{"compound": "Nb3W5", "space_group": "Pmm2", "method": "HSE06", "formation energy [eV per atom]": 0.09}
{"compound": "RhPrSi", "space_group": "P4/nmm", "method": "GGA-PBEsol", "volume [Å³ per atom]": 19.0}
{"compound": "Ga5PAs3Sb", "space_group": "R3m", "method": "GFN1-xTB (tight binding)", "lowest optical phonon at the zone centre (negative if imaginary) [cm⁻¹]": 24.57}
{"compound": "cesium hexafluoroaurate", "space_group": "R-3m", "system": "(0001) plane strained biaxially by -1%", "method": "GGA-PBEsol", "remark": "without LO-TO splitting", "highest zone-center phonon frequency [cm⁻¹]": 617, "experiment": "unstrained CsAuF6 (R-3): highest zone-centre phonon 640 cm⁻¹ (powder, infrared absorption)"}